{"formula": "K2CdGeSe4", "sg": "Pca21", "xc": "r²SCAN+rVV10", "calculated band gap [eV]": 1.99}
{"formula": "radium hafnium selenide RaHfSe3", "sg": "P63/mmc, hexagonal", "xc": "HSE06", "calculated band gap [eV]": 0.37}
{"formula": "Sr2CdTeO6", "sg": "P21/c", "xc": "r²SCAN", "calculated band gap [eV]": 2.57, "expt.": "band gap 3.8 eV (powder, diffuse reflectance)"}
{"formula": "Cs3K3Pd2PtC6", "sg": "C2, monoclinic", "xc": "r²SCAN", "calculated band gap [eV]": 1.46}
{"formula": "Ra2Ba4Er3Pa3O18", "sg": "C2/m, monoclinic", "xc": "HSE06", "remark": "4f levels left out", "calculated band gap [eV]": 5.43}
{"formula": "rutile SnO2", "sg": "P42/mnm, tetragonal", "xc": "DD-r²SCANH with spin-orbit coupling", "calculated band gap [eV]": 3.97, "expt.": "band gap 3.6 eV (0 K)"}
{"formula": "AlGeO3", "sg": "C2/m", "xc": "r²SCAN0", "calculated band gap [eV]": 7.19}
{"formula": "Na2CaMg3Al2S8", "sg": "P1, triclinic", "xc": "r²SCANh", "calculated band gap [eV]": 4.63}